DFT results

1. Mg2Cd2SSeTe2 [Pmm2], -1% biaxial strain in the (001) plane: PET-OMat-S (machine-learned potential) strain energy per atom 0.819 meV/atom, average in-plane stress (tensile positive) -0.432 GPa
2. ZrSi7C8 [P3m1]: RPBE (remark: doubtful: it includes the strain energy of another functional's geometry) heat of formation -0.17 eV/atom
3. Mg₂SnSiP₄ [No. 5]: MACE-MPA-0 (machine-learned potential) bulk modulus B 77 GPa
4. CdSnO3 [C2/m], -1% biaxial strain in the (001) plane: GGA-PBE V/N 13.9 Å³/atom
5. NbSnS₃Se [No. 156]: PBE+D3(BJ) mass per unit volume 5.079 g/cm^3, average nearest-neighbor distance 2.549 angstrom, lattice parameter a 3.546 angstrom, c 11.62 angstrom, average nearest-neighbor distance at the 6-coordinate Nb site 2.511 angstrom
6. Ga₂AlP₂N [No. 156]: MACE-MPA-0+D3(BJ) (machine-learned potential) V/N 17.0 Å³/atom
7. GeSb₂Se₂Te₂ [No. 160]: r2SCAN meta-GGA calculated band-gap energy 0.21 eV
8. Mo₄S₄SeTe₃ [No. 6]: r2SCAN+D3(BJ) lattice parameter a 5.694 angstrom, b-axis length 3.314 angstrom, c 13.64 angstrom, mass per unit volume 6.283 g/cm^3, average nearest-neighbor distance 2.484 angstrom, cell angle beta (conventional cell) 91.32 degrees
9. In2Te3, sheet: HSE06+D3(BJ) EA 3.98 eV
10. orthorhombic MgSiN₂ [No. 33]: HSE06@PBE calculated band-gap energy 5.51 eV; vs expt.: band gap = 5.6 eV (wurtzite-type superstructure, orthorhombic, powder, X-ray absorption and emission spectroscopy)
11. Sn₃S₅Se [No. 156], (0001) biaxial strain, ε = -0.75%: DFT-LDA conduction-band effective mass 0.31 m_0
12. WMoSe₄ [No. 59], (010) biaxial strain, ε = -0.5%: GFN1-xTB (tight binding) (remark: doubtful) conduction-band effective mass 0.74 m_0
13. Mg2ZnO3 [C2/m], +0.75% biaxial strain in the (001) plane: GGA-PBE calculated smallest direct gap 2.986 eV
14. Hf2Zr3O10 [R-3m], at 4 GPa: SevenNet-0 (machine-learned potential) V/N 11.0 Å³/atom
15. TaHf₅ [No. 189]: GGA-PBE heat of formation 0.09 eV/atom
16. NaCl-type YP: r2SCAN meta-GGA Fermi-level density of states 0.074 states/eV per atom
17. NiBr₂, free-standing 2D crystal: GGA-PBEsol mean 2D Young's modulus 48.66 N/m, largest on-site spin moment 1.374 μB
18. Hf₉Mo₃CrAs [No. 194]: GGA-PBE lattice parameter a 8.629 angstrom, c 8.616 angstrom
19. Sc₂AlN₃ [No. 71]: r2SCAN+rVV10 conduction-band effective mass 0.34 m_0
20. Pd₂Ge [No. 194]: GGA-PBE V/N 15.3 Å³/atom
21. Mg₂AuAg [No. 225]: DFT-LDA lattice parameter a 6.439 angstrom, mass per unit volume 8.795 g/cm^3, average nearest-neighbor distance 2.788 angstrom, minimum first-shell distance around Mg 2.788 angstrom, longest center-to-vertex distance in the Mg coordination polyhedron 2.788 angstrom
22. In₂SeS [No. 160], (0001) biaxial strain, ε = +1.5%: PBE+D3(BJ) (remark: without LO-TO splitting) ω_max(Γ) 251 1/cm
23. AlTaC₂ [No. 123]: MACE-MPA-0 (machine-learned potential) (remark: without LO-TO splitting) ω_max(Γ) 462 1/cm
24. LaZn₂ [No. 191], shear strain of +0.75% between the [11̄00] and [0001] directions: PET-OMat-S (machine-learned potential) lowest ω_opt(Γ) (< 0 if imaginary) 110.3 1/cm
25. fergusonite YNbO4 [C2/c], at 5 GPa: r2SCAN meta-GGA enthalpy difference with respect to the P4̄m2 structure -227.7 meV/atom
26. B2 AuMg, ε_[001] = +3.6%, uniaxial: GGA-PBEsol near-Fermi-level density of states (DOS, window half-width ≈ 0.2 eV) 0.288 states/eV per atom, mean Fermi velocity ⟨vF⟩ 13.34 10⁵ m/s
27. high-temperature V₃O₅ [No. 15], (001) biaxial strain, ε = -1%: GGA-PBEsol calculated band-gap energy 0.00 eV; vs expt.: unstrained V3O5 (semiconducting low-temperature phase, P2/c): optical gap = 0.62 eV (single crystal, 296 K, direct-transition plot, approximate, reflectance)
28. KNiPS₄ [No. 136], (001) biaxial strain, ε = +1%: r2SCAN meta-GGA lattice parameter a 8.363 angstrom, c 10.75 angstrom, mass per unit volume 2.271 g/cm^3, average nearest-neighbor distance 2.249 angstrom, minimum first-shell distance around P 2.038 angstrom, longest center-to-vertex distance in the P coordination polyhedron 2.043 angstrom
29. SrTiO₃ [No. 99]: DFT-LDA (remark: doubtful: the cell may not be fully relaxed) total energy with respect to the Amm2 structure 0.15 meV/atom
30. WSSe [No. 164]: DFT-LDA calculated smallest direct gap 1.699 eV; vs expt.: WSSe (alloy, P63/mmc): optical gap = 1.77 eV (1 layer, micro-photoluminescence peak)
31. Fe₃Co₂Mn [No. 164], (0001) biaxial strain, ε = +1.5%: GGA-PBE magnetic moment 2.08 μB per atom
32. NbN [Fm-3m]: r2SCAN meta-GGA near-Fermi-level density of states (DOS, window half-width ≈ 0.2 eV) 0.459 states/eV per atom